First-principles data

Crystal, Symmetry, System, Functional, Remark, Result, experiment
LiVSi2O6, C2/c, -, PBEsol, -, density of states within about 0.4 eV of the Fermi level 0.287 states/eV per atom; spin polarisation near the Fermi level 99.99 %; largest spin moment on one atom 1.551 μB, -
tetragonal Co2YGe2, "P4/nmm, #129", "(100) slab, 4.0 Å film", HSEsol, doubtful: it includes the strain energy of another functional's geometry, surface energy 1.8 J/m2, -
tetragonal ordered La4As2.5P0.5, "I-4, #82", -, HISS, -, density of states within about 0.4 eV of the Fermi level 0.743 states/eV per atom, -
trigonal W3TaS2Se6, "P3m1, #156", "neutral Ta_W (site 2 of 3), 36-atom cell", rev-vdW-DF2, -, density of states within about 0.4 eV of the Fermi level 0.318 states/eV per atom, -
trigonal Ti2Al2BaO8, "P-3, #147", -, PBEsol+DMFT, -, largest lasting moment of a d shell in the paramagnet 0.042 μB; largest instantaneous moment of a d shell 1.208 μB, -
rock-salt InP, Fm-3m, -, r²SCAN+rVV10+SOC, doubtful, density of states within about 0.4 eV of the Fermi level 0.377 states/eV per atom, -
tetragonal Al4In3AuBa2, "P-4m2, #115", -, PET-OMat-S (machine-learned potential), -, energy of formation -0.3 eV/atom, -
RhAsS, Pca21, "(010) surface, 17.3 Å film", LDA, -, computed smallest direct gap 0.270 eV, -
monoclinic VCoS3, "P2_1/m, #11", "(100) slab, 11.6 Å film", r²SCAN+rVV10, -, computed band gap 0.0 eV, -
Ruddlesden-Popper Ba2ZrO4, I4/mmm, "Ir substituting for Zr, 1 in 5", MS0, doubtful: it includes the strain energy of another functional's geometry, substitution energy 8.9 eV, -
tetragonal Bi2Ag2O2SSe, "P4mm, #99", "Te_Se, 1 in 4", r²SCAN+rVV10, doubtful: it includes the strain energy of another functional's geometry, substitution energy 0.5 eV, -
LuF3, Pm-3m, "O substituting for F, 1 in 24", DD-RSH-CAM, doubtful, computed widest gap near the Fermi level 9.272 eV, -
NbPd2, I4/mmm, "(110) surface, 4.7 Å film", HSE06, -, work function 4.6 eV, -
tetragonal Na3BrI2, "I4/mmm, #139", -, BLYP, doubtful: it includes the strain energy of another functional's geometry, energy of formation -1.5 eV/atom, -
CaRh2GaSi, P4/nmm, -, MACE-MPA-0 (machine-learned potential), -, lowest optical phonon at the zone centre (negative if imaginary) 57.73 cm⁻¹, -
tetragonal In3CuSr, "I4mm, #107", "Zn_Cu, 1 in 5", PBEsol, -, density of states within about 0.4 eV of the Fermi level 0.383 states/eV per atom, -
hexagonal Al3PtMg3Ge2, "P-62m, #189", "(10-10) slab, 5.8 Å film", PBEsol, -, density of states within about 0.2 eV of the Fermi level 0.428 states/eV per atom, -
tetragonal Cu2Yb, "I4_1/amd, #141", -, PBEsol, -, volume 15 Å³/atom, Cu2Yb (Imma): volume 18.22 Å³/atom (diffraction)
rhombohedral ordered Cd0.8Hg0.2S0.2Te0.8, "R3m, #160", "(11-20) slab, 4.5 Å film", r²SCAN, -, ionization energy 5.6 eV, -
Ta2Co, I4/mcm, "(100) surface, 9.1 Å film", PBEsol, -, work function 3.8 eV, -
monoclinic ordered Li2Zr0.5Ti0.5O3, "C2, #5", -, PBEsol, -, mean electron mass 0.99 m_e, -
cubic AlCoMn2, "F-43m, #216", -, mBEEF, -, largest spin moment on one atom 3.625 μB, -
Sc4Au2AgGa, R-3m, -, HSE06, -, density of states within about 0.4 eV of the Fermi level 0.499 states/eV per atom, -
MgGeO3 ilmenite, -, "Ru_Mg, 1 in 8", optB88-vdW, -, computed gap between filled and empty levels 1.118 eV, -